K4FeTe3O12 (space group R3m) by r²SCAN -> cell volume per atom 13.3 Å^3/atom
NaAgP2S6 (space group F222, No. 22) by HSE06 -> cell volume per atom 30.2 Å^3/atom
AuNbSe2 (space group P63/mmc, No. 194) by r²SCAN -> cell volume per atom 21.4 Å^3/atom
ordered Ge0.125Si0.875 (space group I-42m, No. 121) by PBE -> cell volume per atom 20.8 Å^3/atom
Mg2Co5NiC2 (space group P4/mmm, No. 123) by r²SCAN -> cell volume per atom 10.7 Å^3/atom
Lu2Si3O9 (space group P-62m, No. 189) by r2SCAN+D3 -> cell volume per atom 12.8 Å^3/atom
Y12Pd2Tl3 (space group I4/mmm, No. 139) by r²SCAN -> cell volume per atom 28.8 Å^3/atom
AgCuCl2 (space group P3m1, No. 156) by r2SCAN+rVV10 -> cell volume per atom 20.2 Å^3/atom
Tl2Sn2S5 (space group C2/c, No. 15) by r2SCAN+rVV10 -> cell volume per atom 26.0 Å^3/atom [measured: volume 25.97 Å³/atom (diffraction)]
Li2BeSiO4 (space group I-4) by r²SCAN -> cell volume per atom 8.8 Å^3/atom [measured: Li2BeSiO4 (Pc): volume 8.88 Å³/atom (diffraction)]
MnFeO2 (space group R-3m, No. 166) by r²SCAN -> cell volume per atom 10.3 Å^3/atom
KMgAlF6 (space group F-43m, No. 216) by r²SCAN -> cell volume per atom 12.4 Å^3/atom
KCuFeSe2 (space group Cccm, No. 66) by r²SCAN -> cell volume per atom 22.1 Å^3/atom
CuB5S4 (space group I-4, No. 82) by PBE -> cell volume per atom 11.8 Å^3/atom
Ta3MnCo8 (space group P-4m2) by r²SCAN -> cell volume per atom 12.6 Å^3/atom
SrPd2Cd2 (space group I4/mmm) by r²SCAN -> cell volume per atom 23.5 Å^3/atom
SrGe2 (space group P63/mmc, No. 194) by r²SCAN -> cell volume per atom 25.6 Å^3/atom [measured: SrGe2 (P-3m1): volume 25.11 Å³/atom (diffraction)]
AgTi2VSe6 (space group P-31m, No. 162) by r2SCAN+rVV10 -> cell volume per atom 21.6 Å^3/atom
CaFe2AsP (space group P4/mmm, No. 123) by PBEsol -> cell volume per atom 14.8 Å^3/atom
LiGeIrO4 (space group Imma, No. 74) by PBEsol -> cell volume per atom 10.8 Å^3/atom
MgMnAl2O6 (space group R3, No. 146) by r2SCAN+U -> cell volume per atom 9.0 Å^3/atom
K2Be5H12 (space group P-4) by r²SCAN -> cell volume per atom 11.7 Å^3/atom
Ag6Al2Si2O9 (space group P1, No. 1) by r²SCAN -> cell volume per atom 14.1 Å^3/atom
Li2IrPb (space group F-43m) by r²SCAN -> cell volume per atom 16.2 Å^3/atom
As3S6I (space group P-1, No. 2) by r2SCAN+D4 -> cell volume per atom 28.2 Å^3/atom
TlBiO2 (space group P4mm) by rev-vdW-DF2 -> cell volume per atom 20.1 Å^3/atom
AuNbS2 (space group P-6m2) by r²SCAN -> cell volume per atom 18.8 Å^3/atom
H3B7O9 (space group R3, No. 146) by PBE -> cell volume per atom 27.0 Å^3/atom
BaGa2B2O7 (space group Cmcm, No. 63) by HSE06 -> cell volume per atom 12.5 Å^3/atom [measured: volume 12.36 Å³/atom (diffraction)]
ZnMn4S5 (space group P3m1, No. 156) by r2SCAN+rVV10 -> cell volume per atom 20.7 Å^3/atom
YCo3OsB4 (space group Pc), no spin by r²SCAN -> cell volume per atom 10.7 Å^3/atom
K2CrF4 (space group I4/mmm, No. 139) by r2SCAN+U -> cell volume per atom 15.9 Å^3/atom